Computed values

compound, space group, system, method, remark, result, observed
BaNi2As2, "C2/m, No. 12", +0.8% (001) biaxial strain, PET-OMat-S (machine-learned potential), -, volume per atom 20.5 Å3/atom, -
AlGe2TaO6, "Fm-3m, No. 225", -, PBE0@PBE, -, calculated energy gap 3.82 eV, -
cadmoselite (CdSe), -, "ε_[0001] = -1%, uniaxial", rev-vdW-DF2, -, volume per atom 29.7 Å3/atom, unstrained CdSe (P63mc): volume 28.05 Å³/atom (diffraction)
Cu2InAlO4, P-3m1, -, DFT-PBEsol, -, CBM effective mass 0.54 m0, -
MnCoSb2As2, "Pm, No. 6", sheared by +3.6% between the [010] and [001] axes, DFT-PBE, -, average DOS within approximately ±0.2 eV of the Fermi level 0.444 states/eV per atom; electron spin polarization in an energy window around E_F -34.99 %; largest atomic spin magnetic moment 2.291 μB; E_strain 3.293 meV/atom; shearing stress (τ) 1.564 GPa, -
Ba3ZrHf2O9, "P4/mmm, No. 123", keeping the Ba3ZrTi2O9 lattice, DFT-PBEsol, -, mean distance to the closest neighbouring atom 2.195 Å; mean distance between the hafnium site and the 6 closest atoms 2.028 Å, -
Fe3Mn6GeSi2, "P-3m1, No. 164", -, DFT-PBEsol, -, ρ 8.042 g/cm^3; mean distance to the closest neighbouring atom 2.387 Å; lattice parameter along the a axis 3.934 Å; lattice parameter c 9.644 Å; mean first-shell distance ⟨R⟩ for the Mn site 2.536 Å, -
AlInPAs, "R3m, No. 160", -0.8% (11-20) biaxial strain, DFT-r2SCAN, -, hole effective mass (harmonic mean over directions) 0.225 m0, -
InS, "C2/m, No. 12", keeping the InSe lattice, WC, -, CBM effective mass 0.29 m0, "unstrained InS (orthorhombic, Pnnm): electron mass 0.4 m_e"
ZnSiO3, Ibam, +1.5% uniaxial strain along [100], DFT-r2SCAN, -, hole effective mass (harmonic mean over directions) 1.635 m0; E_strain 0.432 meV/atom; uniaxial stress (tension positive) 0.679 GPa, -
HfNbTi2Si4, "Pmmm, No. 47", -, PET-OMat-S (machine-learned potential), -, lowest q = 0 optical phonon frequency ν_opt (minus sign if imaginary) -69.12 cm^-1, -
S, "P3_121, No. 152", +1.5% (0001) biaxial strain, revPBE+D3, -, "E_strain 0.769 meV/atom; average in-plane normal stress (+ tensile, − compressive) 0.295 GPa", -
FeRhPdNi, "Pmmm, No. 47", -, MS2, -, average DOS within approximately ±0.2 eV of the Fermi level 0.501 states/eV per atom; average Fermi velocity 4.608 10⁵ m/s; electron spin polarization in an energy window around E_F -13.28 %; largest atomic spin magnetic moment 3.232 μB, -
VFe3N, "P4/mmm, No. 123", "ε_biax = -1.5% in the (110) plane, all other strains zero", DFT-r2SCAN, doubtful, net spin moment 1.14 μB per atom, -
LuVAg, "Fmm2, No. 42", -, revPBE, doubtful: it includes the strain energy of another functional's geometry, formation energy 0.17 eV/atom, -
M'-type YTaO4, -, +1% (100) biaxial strain, DFT-PBE, "doubtful: the k-points may have missed a band edge, or a crossing of bands", CBM effective mass 1.71 m0, -